Computed values

Crystal; Space group; Theory; Remark; Result; experiment
Rb2BiWO4(PO4); Ibca, No. 73; r²SCAN shifted to the HSE06 gap; -; "refractive index na at 589 nm 1.81; refractive index at 589 nm for light polarized along b 1.84; refractive index nc at 589 nm 1.80"; -
Sr6PdAg; P-31c, No. 163; DFT (r2SCAN); -; "absolute value of the nuclear quadrupole coupling constant of palladium 11.6 MHz; highest-frequency Pd NQR line 3.48 MHz; silver electric field gradient (Vzz) 0.70 ×10²¹ V/m²; silver electric field gradient (EFG) asymmetry parameter 0.00"; -
Rb2Mg2InBr7; I4/mmm, No. 139; r²SCAN+rVV10; -; "electron DOS mass mde 0.74 m0; effective conduction band density of states (300 K) 1.6e+19 per cm³; spacing of the two lowest CBs 0.05 eV; hole effective mass 2.3 m0; hole density-of-states effective mass 4.2 m0; valence-band effective DOS at 300 K 2.2e+20 per cm³"; -
NiAu2GaO6; C2/c, No. 15; r²SCAN+U; -; effective mass of electrons 2.80 m0; -
Cu3SbSe4; P-43m, No. 215; DFT (r2SCAN); metallic, and in good metals electrons carry most of the heat; "bulk/shear modulus ratio 3.07; longitudinal speed of sound 4.04 km/s; transverse elastic wave velocity vt 1.93 km/s; average sound velocity 2.17 km/s; θ_Debye 228 K; κL,min 0.55 W/m·K"; Cu3SbSe4 (I-42m): longitudinal speed of sound 3 km/s (298 K, ultrasound), transverse speed of sound 2.01 km/s (at room temperature, on a polycrystal of 96.6% density), mean speed of sound 2.256 km/s (polycrystal, 96.6% dense, 295 K, from measured longitudinal and transverse sound velocities), Debye temperature 238 K (polycrystal, 96.6% dense, from elastic constants, from sound velocities measured at room temperature)
Na3Cu(NO3)(P2O7)·3H2O; P21/m, No. 11; DFT (r2SCAN); -; "bulk/shear modulus ratio 1.84; longitudinal speed of sound 4.75 km/s; transverse elastic wave velocity vt 2.66 km/s; average sound velocity 2.96 km/s; θ_Debye 400 K; κL,min 1.1 W/m·K"; -
K2SeCl4; I4/mmm, No. 139; r²SCAN+rVV10; -; "shortest Se–Cl bond length 2.46 angstrom; shortest K–Cl bond length 3.21 angstrom"; -
Ni2Ge3O8; C2/m, No. 12; r²SCAN+U; -; valence-band separation Ev1 − Ev2 within the VBM spin channel 0.32 eV; -
Ru2NbGa; P4/mmm, No. 123; DFT (r2SCAN); -; "imaginary dielectric function ε2 (interband only) at 0.5 eV 20; imaginary dielectric function ε2 (interband only) at 0.75 eV 12; imaginary dielectric function ε2 (interband only) at 1 eV 13; imaginary dielectric function ε2 (interband only) at 1.25 eV 18; imaginary dielectric function ε2 (interband only) at 1.5 eV 24; imaginary dielectric function ε2 (interband only) at 2 eV 31"; -
RuPd2Pt; P4mm, No. 99; DFT (r2SCAN); -; calculated band gap with SOC 0.00 eV; -
Ca4RhSb; C2/c; DFT (r2SCAN); -; cell volume per atom 30.3 Å³/atom; -
La2RhIrAs2O2; P-4m2, No. 115; DFT (r2SCAN); -; "arsenic electric field gradient (Vzz) -6.11 ×10²¹ V/m²; arsenic electric field gradient (EFG) asymmetry parameter 0.13; absolute value of the nuclear quadrupole coupling constant of arsenic 46.0 MHz; highest-frequency As NQR line 23.0 MHz"; -
filled skutterudite LaOs4Sb12; -; DFT (r2SCAN); -; formation energy per atom -0.26 eV per atom; -
PdCu2Ag; Fm-3m, No. 225; DFT (r2SCAN); -; calculated electronic band gap 0.00 eV; -
wurtz-stannite AgCd2GaS4; -; DFT (r2SCAN); -; "average Bader volume of Ag 22.7 Å3; average Bader volume of Cd 20.3 Å3; average Bader volume of Ga 12.6 Å3; average Bader volume of S 28.0 Å3"; -
AuNb2S6; C2/m; r²SCAN+rVV10; -; density of states at the Fermi level 0.22 per eV per atom; -
In5P3Te3; Pmm2, No. 25; r²SCAN+rVV10; -; "tellurium 5s band centre (filled states only, Fermi level at zero) -11.45 eV; Te 5p electron count per atom (filled states) 4.3; tellurium 5p band centre (filled states only, Fermi level at zero) -2.97 eV"; -
LiGd3SiS7; P63, No. 173; r²SCAN shifted to the HSE06 gap; -; "lowest photon energy with direct absorption coefficient α_dir ≥ 1 μm⁻¹ 3.18 eV; calculated blueshift of the absorption onset from the bandgap 0.26 eV; lowest photon energy with direct absorption coefficient α_dir ≥ 10 μm⁻¹ 3.44 eV; absorption coefficient at 589 nm from direct transitions 0.00 per μm; ideal PCE at 0.5 μm absorber thickness (direct transitions only) 2.8 %"; -
Ca2Bi2O2S3; C2/m; DFT (r2SCAN); -; K0 51 GPa; -
Ba8Au2In3; Cmmm, No. 65; DFT (r2SCAN); -; density of states at the Fermi level 0.95 per eV per atom; -
YbTl3; Pm-3m; DFT (r2SCAN); -; "ytterbium electric field gradient (Vzz) 0.00 ×10²¹ V/m²; thallium electric field gradient (Vzz) 21.3 ×10²¹ V/m²; thallium electric field gradient (EFG) asymmetry parameter 0.00"; -
Ag2Zn(SCN)4; C2/c, No. 15; DFT (r2SCAN); -; "⟨q_Bader⟩(Ag) 0.47 e; ⟨q_Bader⟩(Zn) 1.39 e; ⟨q_Bader⟩(C) 0.61 e; ⟨q_Bader⟩(N) -1.41 e; ⟨q_Bader⟩(S) 0.22 e"; -
La3PtNTe; P21/m, No. 11; r²SCAN+rVV10; -; "shortest La–N bond length 2.23 angstrom; shortest La–Pt bond length 2.87 angstrom; shortest La–Te bond length 3.36 angstrom"; -
CsEuBi; P4/nmm, No. 129; r²SCAN+rVV10; -; "electron DOS mass mde 0.26 m0; effective conduction band density of states (300 K) 3.3e+18 per cm³; ΔE to next CB (same spin) 0.01 eV; energy separation to the opposite-spin conduction band minimum 0.03 eV; hole effective mass 45 m0; hole density-of-states effective mass 33 m0"; -